Calculated properties

[DD-r2SCANH] BaMnCO3F2 (space group P63/m), N substituting for O, 1 in 18: computed widest band gap in the vicinity of the Fermi level = 4.242 eV, computed energy of the lowest unoccupied state relative to the highest occupied state = 4.242 eV, net magnetic moment of the simulation cell (spin only) = 29 μ_B, maximum spin magnetic moment on a single atom = 4.420 μ_B
[DFT-HSE06] Zn6S3Se2Te (space group P3m1), v_S^× defect (site 2 of 3), cell size N_atoms = 36: computed widest band gap in the vicinity of the Fermi level = 0.786 eV, computed energy of the lowest unoccupied state relative to the highest occupied state = 0.786 eV
[DFT-HSE06] Sr2ZnO2I2 (space group C2/m), Cd_Zn defect, 1 out of 6: computed widest band gap in the vicinity of the Fermi level = 4.210 eV, computed energy of the lowest unoccupied state relative to the highest occupied state = 4.210 eV
[DFT-HSE06] CsMo3S3 (space group P63/m), Sb substituting for Mo, 1 in 12 (remark: doubtful): computed widest band gap in the vicinity of the Fermi level = 0.583 eV
[DFT-r2SCAN] Y3Sc4InN8 (space group Cm), Sc_Y^× defect (site 1 of 3), cell size N_atoms = 32: computed widest band gap in the vicinity of the Fermi level = 0.888 eV, computed energy of the lowest unoccupied state relative to the highest occupied state = 0.888 eV
[DFT-HSE06] NbOI3 (niobium oxide triiodide) (space group C2), Mo_Nb defect, 1 out of 6: computed widest band gap in the vicinity of the Fermi level = 1.470 eV, computed energy of the lowest unoccupied state relative to the highest occupied state = 1.470 eV, net magnetic moment of the simulation cell (spin only) = 1 μ_B
[DFT-HSE06] PtSi4P4 (space group P1), As_P defect (site 3 of 4), x_As = 6.25% (remark: doubtful: the cell isn't fully relaxed): computed widest band gap in the vicinity of the Fermi level = 0.396 eV, computed energy of the lowest unoccupied state relative to the highest occupied state = 0.396 eV
[HISS] Hg2Zn2Se3Te (space group P-4m2) (remark: doubtful): computed widest band gap in the vicinity of the Fermi level = 0.867 eV
[DFT-HSE06] In5GaN6 (space group Cm), O_N defect (site 6 of 6), x_O = 8.33%: computed widest band gap in the vicinity of the Fermi level = 0.527 eV, computed energy of the lowest unoccupied state relative to the highest occupied state = 0.000 eV
[HISS] Ga4Al3P4As3 (space group R3m): computed widest band gap in the vicinity of the Fermi level = 2.201 eV, computed energy of the lowest unoccupied state relative to the highest occupied state = 2.201 eV
[GW (G₀W₀@r2SCAN)] BeAg2SnSe4 (space group I-4): computed widest band gap in the vicinity of the Fermi level = 1.204 eV, computed energy of the lowest unoccupied state relative to the highest occupied state = 1.204 eV
[DFT-HSE06] γ-disodium molybdate, v_Mo^× defect, cell size N_atoms = 28: computed widest band gap in the vicinity of the Fermi level = 4.687 eV, computed energy of the lowest unoccupied state relative to the highest occupied state = 4.687 eV; vs observed: undoped Na2MoO4 (Fd-3m): optical gap 4.57 eV (absorption edge from [F(R)hv]^2 plot, UV-Vis diffuse reflectance)
[DFT-HSE06] Y2Sc3AlN6 (space group C2), Mg_Sc defect (site 2 of 3), 1 out of 12: computed widest band gap in the vicinity of the Fermi level = 1.560 eV, computed energy of the lowest unoccupied state relative to the highest occupied state = 0.000 eV
[r2SCAN+D3(BJ)] ordered W0.75Mo0.25S2 (space group P-6m2), S_Mo^× defect, cell size N_atoms = 48: computed widest band gap in the vicinity of the Fermi level = 0.466 eV, computed energy of the lowest unoccupied state relative to the highest occupied state = 0.075 eV; vs observed: W0.75Mo0.25S2 (alloy, P63/mmc): band gap 2.27 eV (1 layer, 300 K, scanning tunnelling spectroscopy)
[B1WC] Ba2GeSe4 (space group P2_1/m), Te_Se defect (site 2 of 3), 1 out of 16: computed widest band gap in the vicinity of the Fermi level = 2.352 eV, computed energy of the lowest unoccupied state relative to the highest occupied state = 2.352 eV
[WC] AgTeO3 (space group P2_1/m), Zn_Ag defect (3-fold site), x_Zn = 25%: computed widest band gap in the vicinity of the Fermi level = 0.803 eV, computed energy of the lowest unoccupied state relative to the highest occupied state = 0.000 eV
[PBE0] InAl2BN4 (space group P-42m): computed widest band gap in the vicinity of the Fermi level = 4.011 eV, computed energy of the lowest unoccupied state relative to the highest occupied state = 4.011 eV
[DSH] MgCd2S2Se (space group Cm), neutral S vacancy (site 1 of 4), 36-atom cell: computed widest band gap in the vicinity of the Fermi level = 2.941 eV, computed energy of the lowest unoccupied state relative to the highest occupied state = 2.941 eV
[DFT-HSE06] LaBi2O4I (space group P4/mmm), Mg substituting for Bi, 1 in 8: computed widest band gap in the vicinity of the Fermi level = 2.303 eV, computed energy of the lowest unoccupied state relative to the highest occupied state = 0.000 eV
[DFT-HSE06] CaTi2O4-type magnesium aluminum oxide, Ge_Mg defect, 1 out of 6: computed widest band gap in the vicinity of the Fermi level = 4.654 eV, computed energy of the lowest unoccupied state relative to the highest occupied state = 4.654 eV
[DFT-HSE06] MgV2O2F8, sheet: computed widest band gap in the vicinity of the Fermi level = 5.452 eV, computed energy of the lowest unoccupied state relative to the highest occupied state = 5.452 eV
[DFT (LDA)] Hf2Zr2S5Se3 (space group Pm), neutral Se vacancy (site 3 of 3), 24-atom cell (remark: doubtful: the moment doesn't fit the electron count, so bands are partly filled on this k-mesh): computed widest band gap in the vicinity of the Fermi level = 0.552 eV, computed energy of the lowest unoccupied state relative to the highest occupied state = 0.000 eV
[DFT (LDA)] CaZn3F8 (space group Cm), F_i^× defect, cell size N_atoms = 36: computed widest band gap in the vicinity of the Fermi level = 3.998 eV, computed energy of the lowest unoccupied state relative to the highest occupied state = 0.000 eV
[HISS] ordered SnS1.5Te0.5, v_Sn^× defect (next to 5 S and 1 Te) in a sheet, cell size N_atoms = 36 (remark: doubtful): computed widest band gap in the vicinity of the Fermi level = 1.082 eV
[DFT-HSE06] CsMnF4 (space group P4/n), v_F^× defect (3-fold site), cell size N_atoms = 24: computed widest band gap in the vicinity of the Fermi level = 2.913 eV, computed energy of the lowest unoccupied state relative to the highest occupied state = 2.913 eV, net magnetic moment of the simulation cell (spin only) = 17 μ_B, maximum spin magnetic moment on a single atom = 4.323 μ_B
[TASK] ScGeSb3Te7 (space group P3m1): computed widest band gap in the vicinity of the Fermi level = 0.395 eV, computed energy of the lowest unoccupied state relative to the highest occupied state = 0.395 eV
[DFT-PBEsol] wurtzite-derived Zn2PN3, Ge_P defect, 1 out of 6: computed widest band gap in the vicinity of the Fermi level = 2.497 eV, computed energy of the lowest unoccupied state relative to the highest occupied state = 0.000 eV; vs observed: undoped Zn2PN3 (Cmc21): band gap 4.2 eV (powder, N K-edge X-ray emission and absorption spectroscopy)
[mBJ] Al6AsP5 (space group Cm), Ge_P defect (site 2 of 3), 1 out of 15: computed widest band gap in the vicinity of the Fermi level = 1.826 eV, computed energy of the lowest unoccupied state relative to the highest occupied state = 0.000 eV
[DFT-HSE06] Ga4Al2N5P (space group Cm), v_N^× defect (site 3 of 5), cell size N_atoms = 36: computed widest band gap in the vicinity of the Fermi level = 0.536 eV, computed energy of the lowest unoccupied state relative to the highest occupied state = 0.536 eV, net magnetic moment of the simulation cell (spin only) = 1 μ_B, maximum spin magnetic moment on a single atom = 0.102 μ_B
[DFT-HSE06] M-fergusonite lutetium orthoniobate, Ca_Lu defect, 1 out of 4: computed widest band gap in the vicinity of the Fermi level = 5.124 eV, computed energy of the lowest unoccupied state relative to the highest occupied state = 0.000 eV
[r2SCAN+SOC] Ba2Ca2PBiO (space group I4mm), Rb_Ba defect (6-fold site), 1 out of 10: computed widest band gap in the vicinity of the Fermi level = 0.324 eV, computed energy of the lowest unoccupied state relative to the highest occupied state = 0.000 eV
[DFT-r2SCAN] Ga3AlP3As (space group Pmm2), v_Ga^× defect (site 3 of 3), cell size N_atoms = 32 (remark: doubtful: the moment doesn't fit the electron count, so bands are partly filled on this k-mesh): computed widest band gap in the vicinity of the Fermi level = 1.244 eV, computed energy of the lowest unoccupied state relative to the highest occupied state = 0.000 eV